Calculated properties

TaVGe (space group Imma) / GGA-PBEsol (remark: without LO-TO splitting) / top zone-centre optical mode: 420 1/cm
TaTiSiC₃ (space group P3m1) / RPA@PBEsol (remark: doubtful: it includes the strain energy of another functional's geometry) / formation energy: 0.0 eV/atom
Al₄AsSe₃ (space group I4/mmm) / HSE06 (remark: without LO-TO splitting) / top zone-centre optical mode: 235 1/cm
MgSe₂ (space group C2/m) / HSE06 / computed energy band gap: 0.8 eV
W3VCN (space group Imm2), +3% biaxial strain in the (010) plane, other dimensions held / HSE12s / density of states within about 0.2 eV of the Fermi energy: 0.262 states/eV per atom / strain energy Es: 52.28 meV/atom / average in-plane stress (tensile positive): 22.37 GPa
H₃BOF₄ (space group P1̄), under 3 GPa pressure / PET-OMAD-S+D3(BJ) (machine-learned potential) / lowest q = 0 optical phonon frequency ν_opt (minus sign if imaginary): 85.77 1/cm
TaHf₂W₃ (space group P4/mmm), at the lattice parameters of TaNb₂W₃ / GGA-PBEsol / lowest q = 0 optical phonon frequency ν_opt (minus sign if imaginary): 62.73 1/cm
wurtzite CdTe (space group P63mc), +4.5% shear strain between [11-20] and [1-100] / r²SCAN (remark: without LO-TO splitting) / top zone-centre optical mode: 143 1/cm [experiment: unstrained CdTe (F-43m): highest zone-centre phonon 141 cm⁻¹ (Raman scattering)]
Mg3Zn4S7 (space group R3m) / r²SCAN (remark: without LO-TO splitting) / top zone-centre optical mode: 425 1/cm
YGaN₂ (space group P4̄m2) / GGA-PBEsol / θD from elastic constants: 340.5 K
Pd₄AuSn (space group C2/m), -0.75% [001] uniaxial strain / GGA-PBEsol / volume per atom: 16 A^3/atom
baddeleyite-type TiO2 (space group P21/c), +3% shear strain between [100] and [010] / r²SCAN / total (electronic + ionic) dielectric constant: 26 [experiment: unstrained TiO2 (rutile, P42/mnm): static permittivity 173 (single crystal, along the principal crystal axis)]
CaYSe₂ (space group R3̄m) / GGA-PBEsol / elastic stiffness coefficient c13: 49.19 GPa / elastic stiffness coefficient c33: 104.5 GPa / elastic stiffness coefficient c44: 58.60 GPa / directionally averaged bare plasma frequency: 4.524 eV / ħω_p,ab: 4.863 eV / Drude plasma frequency for light polarized along c: 3.757 eV
SrAgZnGa (space group Cm) / PET-MAD-S 1.6 (machine-learned potential) / volume per atom: 24 A^3/atom
α-Ga₂O₃ (space group R3̄c), +4.5% [11̄00] uniaxial strain / r²SCAN / lattice parameter a: 5.132 Å / unit cell dimension c: 13.34 Å / density ρ: 6.345 g/cm^3 / nearest-neighbor distance averaged over all atoms: 1.916 Å / minimum first-shell distance around Ga: 1.904 Å / d_max from Ga to its first coordination shell: 2.163 Å [experiment: unstrained Ga2O3 (corundum type, R-3c): a = 4.98, c = 13.49 Å; unstrained Ga2O3 (α, R-3c): density 6.44 g/cm³ (X-ray density)]
InScAl₃Sb₅ (space group Imm2) / TM (remark: doubtful: it includes the strain energy of another functional's geometry) / formation energy: -0.1 eV/atom
Mg₂Ge₂P₃N (space group C2) / r²SCAN / electron effective mass: 0.25 mₑ
AuPd (space group P6̄m2) / PET-OMAD-S (machine-learned potential) / formation energy: 0.0 eV/atom
Co₂N (space group Pnnm) / r²SCAN (remark: without LO-TO splitting) / top zone-centre optical mode: 614 1/cm
Fr₂CsK₃Br₆ (space group C2/m) / HSE06+BSE / index of refraction n at a wavelength of 589 nm accounting for electron-hole attraction: 1.806
Ti₂TaNbGe₂ (space group P4̄m2) / HSE06 (remark: without LO-TO splitting) / top zone-centre optical mode: 301 1/cm
Ga2Se2S (space group Cm), -3% biaxial strain in the (100) plane / PBE0+SOC / computed Eg (direct): 2.645 eV
Sn₃NO₄F₃ (space group R3), under 5 GPa pressure / mBJ / computed Eg (direct): 2.084 eV
In3Ga5P2As6 (space group R3m), +1.6% biaxial strain in the (0001) plane / r²SCAN / lowest q = 0 optical phonon frequency ν_opt (minus sign if imaginary): 27.71 1/cm
VF₅ (space group Cc), under 0.5 GPa pressure / DD-r2SCANH / computed energy band gap: 8.3 eV
PtNiS₄ (space group C2/m) / rVV10 / volume per atom: 18 A^3/atom
Ba₂SSe (space group R3̄m), at the lattice parameters of Pb₂SSe / HSE06 / computed Eg (direct): 2.513 eV
Ti₄IrAg (space group P4/mmm), under 4 GPa pressure / vdW-DF3-opt2 / density of states within about 0.2 eV of the Fermi energy: 0.527 states/eV per atom
ScY₂AlN₄ (space group I4̄) / GGA-PBEsol / elastic stiffness coefficient c13: 130.4 GPa / elastic stiffness coefficient c33: 146.9 GPa / elastic stiffness coefficient c44: 68.71 GPa / Poisson's ratio from the Hill-averaged bulk and shear moduli: 0.381 / isotropic aggregate VP: 6.636 km/s / polycrystalline transverse sound velocity: 2.911 km/s
CuHg₂GaTe₃S (space group Cm), ε_biax = +3.6% in the (001) plane, all other strains zero / r²SCAN (remark: without LO-TO splitting) / top zone-centre optical mode: 263 1/cm
NaCuHgSnSe4 (space group I-4), +2.4% biaxial strain in the (110) plane / optPBE-vdW / computed energy band gap: 0.0 eV
Ca4ZnHg3As4 (space group P1) / PET-MAD-S 1.6+D3(BJ) (machine-learned potential) / polycrystalline transverse sound velocity: 1.871 km/s / θD from elastic constants: 214.8 K